DFT results

Q: What does PET-OMat-S (machine-learned potential) give for PtNi3 (Pmmm) (+0.8% uniaxial strain along [010])?
A: The energy difference ΔE with respect to the unstrained lattice is 0.319 meV/atom and the σ (uniaxial, tension positive) is 1.067 GPa.

Q: What does SCAN give for a 2D sheet of antimony telluride?
A: The E$_{vac}$ − E$_{CBM}$ is 4.24 eV.

Task: estimate the PBEsol result for Mg$_{2}$AsI (R3m) (-3% uniaxial strain along [11-20]).
Answer: atomic volume 30.9 Å^3/atom

Q: What does GW (G₀W₀@LDA) give for HfSnS$_{4}$ (P3m1) (+2% biaxial strain in the (0001) plane)?
A: The calculated minimum direct band gap is 2.571 eV.

Q: What does r²SCAN+rVV10 give for WMoS$_{2}$Se$_{2}$ (P$\bar{6}$m2) (-1.5% biaxial strain in the (0001) plane)?
A: The energy difference ΔE with respect to the unstrained lattice is 7.562 meV/atom and the mean in-plane stress (negative in compression) is -4.207 GPa.

Task: estimate the PBE result for Mn$_{3}$Fe$_{3}$Sn$_{2}$N$_{2}$ (P$\bar{4}$m2) (+0.8% biaxial strain in the (100) plane).
Answer: atomic volume 12.1 Å^3/atom

Task: estimate the SevenNet-l3i5 (machine-learned potential) result for CuTlF$_{4}$ (R$\bar{3}$m) (remark: without LO-TO splitting).
Answer: highest optical phonon frequency at Γ 376 cm^-1

Q: What does LDA give for Si$_{2}$GeC (Cm) (-1% uniaxial strain along [010])?
A: The density of states within about 0.2 eV of the Fermi energy is 0.114 states/eV per atom, the energy difference ΔE with respect to the unstrained lattice is 0.767 meV/atom and the σ (uniaxial, tension positive) is -1.520 GPa.

Q: What does PBE give for ordered Sn$_{0.0625}$Ge$_{0.5625}$Si$_{0.375}$ (P3m1) (+1% uniaxial strain along [0001], other dimensions held)?
A: The average nearest-neighbor distance ⟨d$_{NN}$⟩ is 2.460 angstrom, the minimum first-shell coordination distance d$_{min}$ of Ge is 2.418 angstrom and the d$_{max}$ from Ge to its first coordination shell is 2.577 angstrom.

Task: estimate the PET-OMAD-S (machine-learned potential) result for Li$_{4}$PdCdPb$_{2}$ (R3m).
Answer: bulk modulus B$_{0}$ 46 GPa

Task: estimate the LDA result for a 2D sheet of HfPtS$_{2}$Se$_{2}$ (+0.8% biaxial strain in its plane).
Answer: directionally averaged hole effective mass (harmonic mean) 0.301 m_e

Task: estimate the HSE06@PBE result for HgBe$_{2}$S$_{3}$ (P6$_{3}$mc).
Answer: calculated energy band gap 2.00 eV

Q: What does LDA give for CrMoN$_{2}$ (Cm)?
A: The calculated energy band gap is 0.00 eV.

Task: estimate the optB88-vdW result for WMoSe4 (P-6m2).
Answer: calculated minimum direct band gap 1.344 eV
When WMoSe4 (alloy, P63/mmc) is measured, the smallest direct gap is 1.56 eV (optical absorption at room temperature).

Q: What does PBEsol give for RuTaO$_{4}$ (P2$_{1}$/c)?
A: The net magnetic moment μ is 0.10 μB/atom.

Task: estimate the LDA result for CuInSSe (I2$_{1}$2$_{1}$2$_{1}$) (-3% biaxial strain in the (001) plane).
Answer: d$_{max}$ from Se to its first coordination shell 2.561 angstrom and strain perpendicular to the (001) plane 3.997 %

Task: estimate the PBE result for ordered GaTe$_{0.5}$Se$_{0.5}$ (Fmmm) (-1% biaxial strain in the (001) plane).
Answer: energy difference ΔE with respect to the unstrained lattice 1.327 meV/atom and mean in-plane stress (negative in compression) -0.695 GPa

Task: estimate the r²SCAN result for ordered Ga$_{0.75}$Al$_{0.25}$P (Cm) (+2% biaxial strain in the (010) plane).
Answer: length of lattice vector a 13.05 angstrom, b lattice parameter 3.821 angstrom, lattice constant c 6.815 angstrom, ρ 3.573 g/cc, average nearest-neighbor distance ⟨d$_{NN}$⟩ 2.375 angstrom and minimum first-shell coordination distance d$_{min}$ of Ga 2.374 angstrom

Task: estimate the MACE-MPA-0 (machine-learned potential) result for L12 TiZn3 (Pm-3m).
Answer: atomic volume 15.2 Å^3/atom
Experimentally, it has a volume of 15.20 Å³/atom (diffraction).

Q: What does HSE06 give for BaSrHf2O6 (P4/mmm) (uniaxially strained by -2% along [010])?
A: The calculated minimum direct band gap is 5.287 eV.

Q: What does PW91 give for ordered Zr$_{0.5}$Hf$_{0.5}$Ge (Pmmn) (on the lattice of ZrTiGe2)?
A: The density of states within about 0.4 eV of the Fermi energy is 0.392 states/eV per atom.

Task: estimate the vdW-DF-cx result for Ge3Ga2Te6 (R3m).
Answer: atomic volume 27.6 Å^3/atom

Task: estimate the RPBE result for YLuO$_{3}$ (P$\bar{3}$m1) (on the lattice of LaLuO3) (remark: doubtful).
Answer: conduction-band effective mass 0.42 m_e

Task: estimate the LDA result for WMoSeTe$_{3}$ (P3m1).
Answer: calculated minimum direct band gap 0.709 eV